Simulation summary

| crystal | symmetry | case | theory | remark | result | observed |
|---|---|---|---|---|---|---|
| TaPt2Si3 | Pmc21 | - | PET-OMat-S (machine-learned potential) | - | ΔH_f -0.59 eV per atom | - |
| As | Im-3m | - | r2SCAN+D3(BJ) | - | DOS near E_F (about ±0.4 eV) 0.502 states/eV per atom; ΔE relative to Pm-3m 448.9 meV per atom | - |
| As1 Ga6 N3 P2 | P3m1 | +2.4% biaxial strain in (0001), no Poisson relaxation | revTPSS | - | calculated band-gap energy 0.00 eV | - |
| Al1 Ga3 O6 | R3 | - | HSE06@PBE | - | calculated band-gap energy 4.66 eV | Al0.5Ga1.5O3 (alloy, monoclinic beta, C2/m): band gap 5.15 eV (film, XPS energy loss onset) |
| Nb2 Se7 Te1 W2 | Cm | -3% equibiaxial strain in (100) | PBE+D3(BJ) | - | strain energy per atom 23.32 meV per atom; average in-plane stress (tensile positive) -5.774 GPa | - |
| Ge3 N8 Si2 Sn1 | Pm | +0.5% equibiaxial strain in (001) | PBE+D3(BJ) | - | m_e* 0.30 m0 | - |
| LiOH | P4/nmm | +1.5% uniaxial strain along [100] | PBE+D3 | - | strain energy per atom 0.365 meV per atom; σ (uniaxial, tension positive) 0.926 GPa | - |
| Al1 B1 N1 P1 | P-6m2 | - | DFT (LDA) | - | ΔH_f -0.57 eV per atom | - |
| Ag1 O3 P1 | Fd-3m | - | PET-MAD-S 1.6+D3(BJ) (machine-learned potential) | - | polycrystalline longitudinal elastic wave velocity v_l 7.470 km s⁻¹; transverse sound velocity v_t of the polycrystalline aggregate 3.947 km s⁻¹; Debye temperature from elastic wave velocities 618.0 K | - |
| Pb2HfTiO6 | P4mm | - | SevenNet-0 (machine-learned potential) | - | volume per atom 13.9 Å³ per atom | - |
| Pb2 Pt3 S1 Te1 | R3m | uniaxially strained by -1.5% along [0001] | PET-OMAD-S (machine-learned potential) | doubtful: it relaxed to a cell whose proportions differ from the given one's by over 8% | volume per atom 21.9 Å³ per atom | - |
| Se2 W1 | - | sheet | DFT (r2SCAN) | - | ionization potential 5.33 eV | - |
| TiFeO3 | R3c | - | DFT (PBEsol) | doubtful | DOS near E_F (about ±0.2 eV) 0.399 states/eV per atom; electron spin polarization in an energy window around E_F -99.99 % | - |
| Pb5 S1 Se4 | R-3m | - | PET-OMat-S (machine-learned potential) | - | shear modulus (VRH average) 23.32 GPa; Hill-averaged Young's modulus 59.62 GPa; C11 74.52 GPa; C12 24.29 GPa; C13 35.77 GPa; C33 63.04 GPa | - |
| Ga1 In3 S2 Se2 | R3m | -1.5% equibiaxial strain in (0001) | PBE+D3(BJ) | - | directionally averaged hole effective mass (harmonic mean) 0.277 m0 | - |
| Nb1 O8 Ta1 W2 | Pm | - | DFT (PBEsol) | - | ΔH_f -2.30 eV per atom | - |
| Al2 Cu1 Ni1 | P4/mmm | -1% equibiaxial strain in (001) | DFT (PBE) | without LO-TO splitting | highest optical phonon frequency at Γ 336 cm^-1 | - |
| LaYAl2O6 | I-42m | -0.8% uniaxial strain along [100] | DFT (r2SCAN) | - | m_e* 0.63 m0 | - |
| Co1 Pt1 Ti2 Zr2 | C2/m | -2% equibiaxial strain in (100) | DFT (PBEsol) | - | length of lattice vector a 8.729 Å; cell length b 5.195 Å; unit cell dimension c 5.168 Å; theoretical density 9.091 g/cm3; mean distance to the closest neighbouring atom 2.683 Å; minimum first-shell coordination distance d_min of Co 2.540 Å | - |
| PtMn | P4/mmm | +4.5% shear strain between [100] and [001] | DFT (LDA) | - | net magnetic moment μ 0.00 μ_B/atom | - |
| Si2 Ti1 V1 | Cmmm | under 8 GPa | LAK | doubtful | Fermi-surface average of v_F 3.911 10⁵ m/s | - |
| Ge1 Mo3 Ta3 Zn1 | R3 | uniaxial [0001] strain of +2.4%, laterally clamped | DFT (PBE) | - | DOS near E_F (about ±0.2 eV) 0.833 states/eV per atom; strain energy per atom 8.312 meV per atom; σ (uniaxial, tension positive) 6.820 GPa | - |
| O4 P1 V1 | Cmmm | +2.4% equibiaxial strain in (001) | DFT (PBEsol) | - | calculated band-gap energy 0.00 eV | - |
| PbSnO2 | P4mm | - | DFT (PBEsol) | doubtful: it includes the strain energy of another functional's geometry | ΔH_f -1.25 eV per atom | - |
| Rh2O3(II)-type In2O3 | - | - | DFT (PBE) | - | lowest ω_opt(Γ) (< 0 if imaginary) 91.35 cm^-1 | - |
| RuNiCu | P3m1 | - | PET-OMat-S (machine-learned potential) | - | volume per atom 12.3 Å³ per atom | - |
| Bi2 Pd3 Sn2 | Cm | under 9 GPa | SevenNet-0 (machine-learned potential) | - | volume per atom 20.9 Å³ per atom | - |
| Al1 Au1 I4 | R-3m | - | rVV10 | - | volume per atom 33.1 Å³ per atom | - |
| Sr2LuVO6 | Fm-3m | - | PBE+U | - | length of lattice vector a 8.106 Å | - |
| Cd1 S4 Se1 Zn4 | R3m | uniaxially strained by -2.4% along [11-20] | DFT (PBEsol) | - | calculated band-gap energy 1.27 eV | - |
| Zr3Ti2N5 | C2/m | - | SevenNet-0 (machine-learned potential) | - | volume per atom 11.3 Å³ per atom | - |
| Ca2 Cd1 Cl8 Sn1 | P4mm | under 3 GPa | PBE+D3(BJ) | - | length of lattice vector a 4.861 Å; unit cell dimension c 12.64 Å; theoretical density 3.307 g/cm3; mean distance to the closest neighbouring atom 2.663 Å; minimum first-shell coordination distance d_min of Ca 2.629 Å; longest Ca–neighbour distance in the first coordination sphere 3.438 Å | - |